Simulation summary

Mn<sub>6</sub>Pt<sub>2</sub>PdNi [P4mm] was studied in GGA-PBEsol (remark: doubtful), where its lattice constant a equals 2.779 angstrom, its c lattice constant equals 16.96 angstrom, its crystallographic density D<sub>x</sub> equals 11.22 g/cc, its mean nearest-neighbour (NN) spacing equals 2.555 angstrom and its average distance from Mn to its 12 nearest neighbors equals 2.644 angstrom.

BaLaAu<sub>4</sub> [I-4m2] was studied in r²SCAN, where its lattice constant a equals 4.264 angstrom and its c lattice constant equals 17.79 angstrom.

Within r²SCAN, CdZn<sub>6</sub>O<sub>7</sub> [Imm2] is found to have a lattice constant a of 3.257 angstrom, a lattice constant b of 23.03 angstrom and a c lattice constant of 4.603 angstrom.

A (101) film of Zr5Ga3 (about 7 Å thick) was studied in GGA-PBEsol, where its lattice constant a equals 10.79 angstrom, its lattice constant b equals 12.03 angstrom, its mean nearest-neighbour (NN) spacing equals 2.773 angstrom and its thickness t measured between outermost atomic centres equals 5.695 angstrom.

Within r²SCAN, the point defect Ni<sub>Au</sub> in LaAuZn<sub>2</sub>Ge [I4mm] (1 out of 5) is found to have a lattice constant a of 4.249 angstrom, a c lattice constant of 10.98 angstrom, a mean dopant–neighbour distance over the 5 closest atoms of 2.410 angstrom and a lattice volume change on a per-atom basis of -1.685 %.

Bi<sub>2</sub>OS<sub>2</sub> [C2/m] was studied in HSE06+D3, where its lattice constant a equals 11.00 angstrom, its lattice constant b equals 4.110 angstrom, its c lattice constant equals 10.59 angstrom, its crystallographic density D<sub>x</sub> equals 7.063 g/cc, its mean nearest-neighbour (NN) spacing equals 2.387 angstrom and its conventional unit-cell parameter β equals 101.8 degrees.

Y<sub>2</sub>MnGa<sub>3</sub> [P6<sub>3</sub>/mmc] was studied in r²SCAN, where its lattice constant a equals 5.595 angstrom and its c lattice constant equals 8.587 angstrom.

Within r²SCAN, the point defect Mn<sub>Sn</sub> in D019 Ti<sub>3</sub>Sn (Mn doping level: 25%) (remark: doubtful: the cells may be in different spin or electronic states, so their differences needn't come from the stated change) is found to have a lattice constant a of 5.858 angstrom, a c lattice constant of 4.778 angstrom, a mean dopant–neighbour distance over the 12 closest atoms of 2.921 angstrom and a lattice volume change on a per-atom basis of -0.446 %.

Within r²SCAN, the point defect Ba<sub>Sr</sub> in strontium lutetium oxide [Fddd] (1 out of 4) is found to have a lattice constant a of 9.658 angstrom, a lattice constant b of 9.658 angstrom, a c lattice constant of 9.696 angstrom, a mean dopant–neighbour distance over the 4 closest atoms of 2.465 angstrom and a lattice volume change on a per-atom basis of 1.256 %.

Within r²SCAN, Sr8RhAu2 [C2/m] is found to have a lattice constant a of 13.41 angstrom, a lattice constant b of 9.655 angstrom and a c lattice constant of 7.364 angstrom.

The point defect Mn<sub>Ag</sub> in K<sub>2</sub>AgAs [Cmcm] (Mn doping level: 12.5%) was studied in r²SCAN, where its lattice constant a equals 10.03 angstrom, its lattice constant b equals 7.943 angstrom, its c lattice constant equals 5.985 angstrom, its mean dopant–neighbour distance over the 2 closest atoms equals 2.442 angstrom and its lattice volume change on a per-atom basis equals 0.263 %.

Within r²SCAN, Rh<sub>3</sub>Ag<sub>4</sub> [I4/mmm] is found to have a lattice constant a of 2.762 angstrom, a c lattice constant of 28.85 angstrom, a crystallographic density D<sub>x</sub> of 11.17 g/cc, a mean nearest-neighbour (NN) spacing of 2.715 angstrom and an average distance from Ag to its 12 nearest neighbors of 2.850 angstrom.

The point defect C<sub>N</sub> in SrNbNO<sub>2</sub> [P4mm] (1 out of 8) was studied in r²SCAN, where its lattice constant a equals 3.951 angstrom, its c lattice constant equals 4.482 angstrom, its avg. dopant–NN distance equals 1.863 angstrom and its lattice volume change on a per-atom basis equals -0.356 %.

Within r²SCAN, In substituting for Zn in Ir2Zn2Ga [P4/mbm] (1 in 12) is found to have a lattice constant a of 6.298 angstrom, a c lattice constant of 3.909 angstrom, a mean dopant–neighbour distance over the 15 closest atoms of 3.027 angstrom and a lattice volume change on a per-atom basis of 1.402 %.

The point defect Na<sub>Ti</sub> in ordered Zr<sub>0.5</sub>Ti<sub>0.5</sub>Se<sub>2</sub> [P2/m] (Na doping level: 12.5%) was studied in r²SCAN+rVV10, where its lattice constant a equals 6.061 angstrom, its lattice constant b equals 3.703 angstrom, its c lattice constant equals 6.383 angstrom, its mean dopant–neighbour distance over the 6 closest atoms equals 2.834 angstrom and its lattice volume change on a per-atom basis equals 0.167 %.

Within r²SCAN, SrCaAg3 [Cmcm] is found to have a lattice constant a of 4.074 angstrom, a lattice constant b of 28.06 angstrom and a c lattice constant of 4.681 angstrom.

Within r²SCAN+D3(BJ), Th<sub>2</sub>S<sub>2</sub>SeH<sub>2</sub> [R-3m] is found to have a lattice constant a of 4.020 angstrom, a c lattice constant of 30.70 angstrom, a crystallographic density D<sub>x</sub> of 7.062 g/cc, a mean nearest-neighbour (NN) spacing of 2.552 angstrom and an avg. interlayer spacing of 10.23 angstrom.

The point defect As<sub>Ge</sub> in Mn<sub>2</sub>Ge [P6<sub>3</sub>/mmc] (As doping level: 25%) was studied in GGA-PBEsol, where its lattice constant a equals 4.095 angstrom, its c lattice constant equals 4.966 angstrom, its mean dopant–neighbour distance over the 11 closest atoms equals 2.549 angstrom and its lattice volume change on a per-atom basis equals -0.945 %.

The point defect Hg<sub>Tl</sub> (site 1 of 2) in RbTlBr<sub>3</sub> [R-3] (1 out of 6) was studied in r²SCAN, where its lattice constant a equals 8.197 angstrom, its c lattice constant equals 19.30 angstrom, its mean dopant–neighbour distance over the 6 closest atoms equals 2.807 angstrom and its lattice volume change on a per-atom basis equals -2.851 %.

Within r²SCAN, the point defect Hg<sub>Cu</sub> in CuIn<sub>3</sub>As<sub>2</sub>Te<sub>2</sub> [P-4m2] (1 out of 4) is found to have a lattice constant a of 4.433 angstrom, a c lattice constant of 12.35 angstrom, a mean dopant–neighbour distance over the 4 closest atoms of 2.834 angstrom and a lattice volume change on a per-atom basis of 2.849 %.

Ge substituting for In in UNi4In [F-43m] (1 in 4) was studied in GGA-PBEsol, where its lattice constant a equals 6.897 angstrom, its mean dopant–neighbour distance over the 16 closest atoms equals 2.870 angstrom and its lattice volume change on a per-atom basis equals -1.071 %.

The point defect Ni<sub>Pd</sub> in La<sub>2</sub>Pd<sub>2</sub>Pb [P4/mbm] (1 out of 12) was studied in r²SCAN, where its lattice constant a equals 8.014 angstrom, its c lattice constant equals 3.912 angstrom, its mean dopant–neighbour distance over the 9 closest atoms equals 3.023 angstrom and its lattice volume change on a per-atom basis equals -0.719 %.

Within r²SCAN, the point defect Ga<sub>Au</sub> (next to 3 In and 6 Lu) in LuAuIn [P31m] (1 out of 9) is found to have a lattice constant a of 7.504 angstrom, a c lattice constant of 4.034 angstrom, a mean dopant–neighbour distance over the 9 closest atoms of 2.978 angstrom and a lattice volume change on a per-atom basis of 0.319 %.

Within r²SCAN+D3(BJ), the point defect Hf<sub>Mo</sub> in molybdenite (molybdenum disulfide) [P6<sub>3</sub>/mmc] (Hf doping level: 25%) is found to have a lattice constant a of 3.257 angstrom, a c lattice constant of 12.31 angstrom, a mean dopant–neighbour distance over the 6 closest atoms of 2.485 angstrom and a lattice volume change on a per-atom basis of 5.357 %.

marcasite-type ruthenium dinitride was studied in r²SCAN, where its lattice constant a equals 4.066 angstrom, its lattice constant b equals 4.887 angstrom, its c lattice constant equals 2.710 angstrom, its crystallographic density D<sub>x</sub> equals 7.960 g/cc, its mean nearest-neighbour (NN) spacing equals 1.574 angstrom and its smallest interatomic separation equals 1.331 angstrom. Measurements on it find a = 4.073, b = 4.888, c = 2.707 Å (on the paper's own axes).

Within r²SCAN, NiAs-type aluminum arsenide is found to have a lattice constant a of 3.761 angstrom and a c lattice constant of 5.902 angstrom.

Within r²SCAN+rVV10, PbAt2 [C2/m] is found to have a lattice constant a of 7.975 angstrom, a lattice constant b of 4.609 angstrom and a c lattice constant of 7.778 angstrom.

Re substituting for Sc in rock-salt ScN [Fm-3m] (6.25% Re) was studied in GGA-PBEsol, where its lattice constant a equals 4.440 angstrom, its mean dopant–neighbour distance over the 6 closest atoms equals 2.170 angstrom and its lattice volume change on a per-atom basis equals -1.766 %.

Within r²SCAN, Sr<sub>2</sub>Zn<sub>4</sub>InAl<sub>3</sub> [C222] is found to have a lattice constant a of 6.176 angstrom, a lattice constant b of 6.182 angstrom and a c lattice constant of 11.21 angstrom.

S substituting for Te (next to 3 Cu and 1 Sn) in Cu2SnTe3 [Cm] (1 in 15) was studied in r²SCAN, where its lattice constant a equals 7.430 angstrom, its lattice constant b equals 12.88 angstrom, its c lattice constant equals 4.327 angstrom, its mean dopant–neighbour distance over the 4 closest atoms equals 2.343 angstrom and its lattice volume change on a per-atom basis equals -2.284 %.

K<sub>3</sub>LiIrO<sub>4</sub> [C2/c] was studied in r²SCAN, where its lattice constant a equals 10.67 angstrom, its lattice constant b equals 9.656 angstrom and its c lattice constant equals 5.879 angstrom.

Within r²SCAN+D3(BJ), TiSn<sub>2</sub>PtS<sub>8</sub> [P2/m] is found to have a lattice constant a of 6.229 angstrom, a lattice constant b of 3.568 angstrom and a c lattice constant of 11.43 angstrom.